ZrW2S5Se (space group Cm); rVV10 (remark: without LO-TO splitting); highest phonon wavenumber at q = 0 (without LO–TO splitting): 405 cm-1
ScVO4 (scandium vanadium oxide) (space group P2/c); r2SCAN; volume per atom: 10.2 Å³/atom [measured: ScVO4 (I41/amd): volume 11.79 Å³/atom (296 K, diffraction)]